Calculated properties

Experimentally, unstrained SiC (3C, F-43m) has a smallest direct gap of 5.8 eV (X5v-X1c critical point transition, assigned with band calculation, reflectivity). GFN1-xTB (tight binding) gives 21R-SiC in R3m (+1.5% uniaxial strain along [1-100]) a theoretical minimum direct energy gap of 2.938 eV.
In the lab, BaCdAs2O7 (P-1) shows a = 5.811, b = 7.295, c = 7.72 Å (single crystal, single-crystal X-ray diffraction, on the paper's own axes). PBEsol predicts that BaCdAs2O7 in P-1 (+3% biaxial strain in the (001) plane) has a lattice constant a of 5.996 Å, a lattice constant b of 7.545 Å, a c of 7.557 Å, a calculated density of 5.110 g/cm3, an average nearest-neighbor distance of 1.853 Å and a shortest As–neighbor distance in the first coordination shell of 1.692 Å.
vdW-DF-C09 predicts that MnRu in Amm2 (in the MnNi lattice) has a density of electronic states g(E) within roughly 0.4 eV on either side of the Fermi level of 0.917 states/eV per atom.
PBEsol+D3 predicts that AuHgPbSb2 in Cm (remark: doubtful: it includes the strain energy of another functional's geometry) has an E_f of 0.03 eV per atom.
HSE06@PBE predicts that Al2BaHfO6 in I-42m has a theoretical minimum direct energy gap of 5.155 eV.
r²SCAN predicts that Al3GaN4 in Cm (under biaxial strain of +1% in the (001) plane) has an effective mass of electrons of 0.28 m_e.
MACE-MPA-0 (machine-learned potential) predicts that Nb2S5 in I4/mmm has an E_f of -0.41 eV per atom.
Measurements on unstrained RbCl (Fm-3m) find a volume of 35.63 Å³/atom (diffraction). PBE predicts that rock-salt RbCl in Fm-3m (+1.5% biaxial strain in the (001) plane) has a volume per atom of 38.5 Å^3/atom.
HSE06 gives orthorhombic ZnSb in Pbca (+2% uniaxial strain along [100]) a theoretical minimum direct energy gap of 0.925 eV.
r2SCAN+D3(BJ) gives Ga2N5Sc2Y in Imm2 (-1.6% axial strain in the [001] direction) a hole effective mass mh* harmonically averaged over directions of 0.445 m_e, a strain energy Es of 3.227 meV per atom and a uniaxial stress (tension positive) of -5.854 GPa.
PBE predicts that AlBi2Ga in P3m1 (remark: doubtful) has a Hill shear modulus of 19.47 GPa, a VRH-averaged elastic modulus E of 49.69 GPa, a C11 of 64.15 GPa, a C12 of 23.24 GPa, a C13 of 21.30 GPa and a C33 of 73.15 GPa.
PBEsol gives Pb4SSe3 in R-3m (+1% uniaxial strain along [11-20]) a volume per atom of 27.8 Å^3/atom.
In the lab, unstrained FeGaO3 (Pc2_1n, Pna21) shows an ordered moment of 4.5 μB (for Fe, Fe2 site). SCAN predicts that FeGaO3 in R3c (in the InFeO3 lattice) has a maximum spin magnetic moment on a single atom of 4.149 Bohr magnetons.
LDA gives MnNi in R-3m (under biaxial strain of +3% in the (0001) plane) a lattice constant a of 2.472 Å, a c of 11.85 Å, a calculated density of 9.025 g/cm3, an average nearest-neighbor distance of 2.437 Å, a shortest Mn–neighbor distance in the first coordination shell of 2.437 Å and a largest Mn–ligand distance in the first coordination shell of 2.472 Å.
PBEsol predicts that GaInN4Y2 in P4/mmm has an E_f of -0.81 eV per atom.
PBEsol predicts that AgAlCuPt in Pmmm has a volume per atom of 14.2 Å^3/atom.
PBEsol predicts that GeO4Ti in P-3m1 (+1.5% axial strain in the [11-20] direction) has a strain energy Es of 1.011 meV per atom and a uniaxial stress (tension positive) of 0.994 GPa.
PBE predicts that In2SSe in R3m has a theoretical minimum direct energy gap of 0.502 eV.
PBEsol gives NbFe3 in Fm-3m a volume per atom of 12.4 Å^3/atom.
SevenNet-l3i5 (machine-learned potential) gives MoO12W3 in P4/mmm (-2% axial strain in the [001] direction) a strain energy Es of 10.88 meV per atom and a uniaxial stress (tension positive) of -12.47 GPa.
PBE+D3(BJ) gives Mo2S3Se in P3m1 a lattice constant a of 3.179 Å, a c of 12.22 Å, a calculated density of 5.700 g/cm3 and an average nearest-neighbor distance of 2.421 Å.
PBEsol gives Cu5Pd in C2/m (under biaxial strain of +0.8% in the (010) plane) a density of electronic states g(E) within roughly 0.2 eV on either side of the Fermi level of 0.318 states/eV per atom.
PBE predicts that RuSi in P63/mmc has a volume per atom of 17.2 Å^3/atom.
MACE-MPA-0+D3(BJ) (machine-learned potential) predicts that Ga2TeSe in P3m1 (+1.6% uniaxial strain along [11-20]) has a strain energy Es of 1.329 meV per atom and a uniaxial stress (tension positive) of 0.986 GPa.
In experiments on GeMgN2 (Pna21), the band gap is 4.28 eV (film, optical transmittance). LDA predicts that GeMgN2 in P3m1 has a theoretical minimum direct energy gap of 0.376 eV.
GFN1-xTB (tight binding) predicts that GeSi4 in R-3m (-0.5% biaxial strain in the (0001) plane) has a volume per atom of 22.3 Å^3/atom.
MACE-MPA-0 (machine-learned potential) predicts that sibirskite (BCaHO3) (under biaxial strain of -1% in the (001) plane) has a strain energy Es of 0.818 meV per atom and an average in-plane stress (tensile positive) of -1.216 GPa.
SevenNet-0 (machine-learned potential) predicts that Ni3RuSi4 in R3 has an E_f of -0.54 eV per atom.
PET-OMat-S (machine-learned potential) predicts that As5In8Sb3 in Pmm2 (ordered Pmm2 structure with 38% unlike-atom pairs) has a volume per atom of 32.2 Å^3/atom.
RPBE predicts that HfFe6Ge6-type LuMn6Sn6 has a theoretical bandgap of 0.00 eV.
r²SCAN predicts that Al2AsBi in P-4m2 (in the Al2AsSb lattice) has a C33 of 99.81 GPa, a C44 of 43.98 GPa, a Poisson's ratio (Voigt–Reuss–Hill average) of 0.287, a polycrystalline longitudinal elastic wave velocity vl of 4.632 km s⁻¹, an isotropic aggregate VS of 2.532 km s⁻¹ and a Debye temperature from elastic constants of 283.6 K.
PBE gives Cl6CsRbSn in F-43m an effective mass of electrons of 0.62 m_e.